Calculated properties

Crystal & Space group & System & Functional & Remark & Result & experiment \\
\hline
Ga2AlP3 & Pm & Sn substituting for Al (site 1 of 2), 1 in 4 & r²SCAN & - & theoretical widest gap near the Fermi level 1.526 eV; theoretical gap between filled and empty levels 0.000 eV & - \\
CaSO4 & I41/a, #88 & neutral O self-interstitial, 24-atom simulation cell & HSE06 & - & theoretical widest gap near the Fermi level 6.990 eV; theoretical gap between filled and empty levels 6.990 eV & - \\
ReO2F3 & P21/c, #14 & substitutional Cl on the O site (site 2 of 2), sublattice concentration 1/16 & r²SCAN & - & theoretical widest gap near the Fermi level 1.946 eV; theoretical gap between filled and empty levels 1.315 eV & - \\
MgCdZn2Te4 & R3m & - & HSE06 & - & theoretical widest gap near the Fermi level 1.825 eV; theoretical gap between filled and empty levels 1.825 eV & - \\
Ge11Si & P1, #1 & - & HSE06 & - & theoretical widest gap near the Fermi level 0.804 eV; theoretical gap between filled and empty levels 0.804 eV & - \\
Ta2Ba2O7 & Cmcm, #63 & - & HSE06 & - & theoretical widest gap near the Fermi level 4.399 eV; theoretical gap between filled and empty levels 4.399 eV & - \\
RbCaH3 & Pm-3m & Y substituting for Ca, 25% Y & AM05 & doubtful: the moment doesn't fit the electron count, so bands are partly filled on this k-mesh & theoretical widest gap near the Fermi level 2.605 eV; theoretical gap between filled and empty levels 0.000 eV & - \\
Bi2CuKS4 & P21, #4 & substitutional Ag on the Cu site, sublattice concentration 1/4 & r²SCAN & - & theoretical widest gap near the Fermi level 0.860 eV; theoretical gap between filled and empty levels 0.860 eV & - \\
TaLi7O6 & R3, #146 & substitutional Sn on the Li site (site 1 of 3), sublattice concentration 1/14 & DD-r²SCANH & doubtful & theoretical widest gap near the Fermi level 2.647 eV & - \\
rocksalt MgSe & - & substitutional Sn on the Se site, sublattice concentration 1/27 & LDA & - & theoretical widest gap near the Fermi level 0.499 eV; theoretical gap between filled and empty levels 0.000 eV & undoped MgSe (zincblende, F-43m): band gap = 4.0 eV \\
Al4GaIn3As8 & Pm, #6 & substitutional Si on the As site (site 6 of 8), sublattice concentration 1/16 & r²SCAN & - & theoretical widest gap near the Fermi level 1.209 eV; theoretical gap between filled and empty levels 0.000 eV & - \\
velikite (SnHgCu2S4) & - & substitutional Li on the Hg site, sublattice concentration 1/4 & HSE06 & - & theoretical widest gap near the Fermi level 0.981 eV; theoretical gap between filled and empty levels 0.000 eV & undoped SnHgCu2S4 (I-42m): band gap = 0.83 eV (powder, UV/Vis/NIR diffuse reflectance) \\
CsSrF3 & Pm-3m & Sc substituting for Sr, 1 in 8 & SCAN+rVV10 & doubtful: the moment doesn't fit the electron count, so bands are partly filled on this k-mesh & theoretical widest gap near the Fermi level 6.928 eV; theoretical gap between filled and empty levels 0.000 eV & - \\
ScNa2SbSe4 & P2/m, #10 & substitutional Ge on the Sb site, sublattice concentration 1/4 & r²SCAN+D3(BJ) & - & theoretical widest gap near the Fermi level 1.425 eV; theoretical gap between filled and empty levels 0.000 eV & - \\
HfSiC2 & P-4m2 & Ga substituting for Si, 1 in 8 & HSE06 & - & theoretical widest gap near the Fermi level 0.582 eV; theoretical gap between filled and empty levels 0.000 eV & - \\
WCuBa2O6 & I4/mmm, #139 & neutral vacancy on the O sublattice (5-fold site), 30-atom simulation cell & PBE0 & doubtful & theoretical widest gap near the Fermi level 0.302 eV; theoretical gap between filled and empty levels 0.000 eV & - \\